| Crystal | Symmetry | Case | Functional | Remark | Compression modulus [GPa] | experimental value |
|---|---|---|---|---|---|---|
| PtMg7 | #225 | - | SevenNet-l3i5 (machine-learned potential) | - | 58 | - |
| Sr2RuPdZn | Imm2 | - | MACE-MPA-0 (machine-learned potential) | - | 53 | - |
| ordered Mg0.5Cd0.5BeS2 | #156 | - | HSE06 | - | 71 | - |
| MgHfNbAg | P4mm | - | PET-MAD-S 1.6 (machine-learned potential) | - | 92 | - |
| C10H8ClNO2S | P-1 | - | rVV10 | - | 12 | - |
| Nb2RuAl3 | P63/mmc | - | r²SCAN | - | 179 | - |
| Ca3Sn2O7 | #139 | - | PET-MAD-S 1.6 (machine-learned potential) | - | 145 | - |
| silver gallium sulfide | #156 | on the lattice of AgAlS2 | PBEsol | - | 96 | unstrained AgGaS2 (I-42d): bulk modulus 72.2 GPa (average of published measurements) |
| Lu3NiGa2Ge3 | #189 | - | PET-OMat-S (machine-learned potential) | - | 76 | - |
| CaLi2Ga | #225 | - | HSE06 | - | 30 | - |
| ordered CdSe0.125Te0.875 | #25 | - | MACE-MPA-0 (machine-learned potential) | - | 34 | - |
| elpasolite cesium sodium scandium chloride | - | - | r²SCAN | - | 23 | - |
| TaW7 | #123 | - | PET-MAD-S 1.6 (machine-learned potential) | - | 221 | - |
| hexagonal iron germanide | - | - | PET-OMat-S (machine-learned potential) | - | 137 | bulk modulus 135 GPa (hexagonal kagome parent cell, single crystal, high-pressure single-crystal XRD) |
| PuNi3 | Pm-3m | - | r²SCAN | doubtful | 137 | - |
| ordered MgS0.25Se0.75 | #25 | - | BLYP+D3(BJ) | - | 52 | - |
| SrTeWO6 | #143 | on the lattice of BaTeWO6 | r²SCAN | - | 42 | - |
| ordered Cd0.25Hg0.25Zn0.5S | #1 | - | Stillinger-Weber (force field) | - | 76 | - |
| Y2AsBi | #123 | - | MACE-MPA-0 (machine-learned potential) | - | 62 | - |
| ordered Mg0.5Cd0.5S | #115 | - | PBEsol | - | 60 | - |
| Pb2Sn2SSe3 | P4mm | - | PET-OMAD-S (machine-learned potential) | - | 47 | - |
| L12 AgCu3 | - | on the lattice of PdCu3 | PET-MAD-S 1.6 (machine-learned potential) | - | 153 | - |
| EuPt | #194 | - | HISS | - | 63 | - |
| CaRhInSn | Cmc21 | at 2 GPa | PBEsol | - | 88 | - |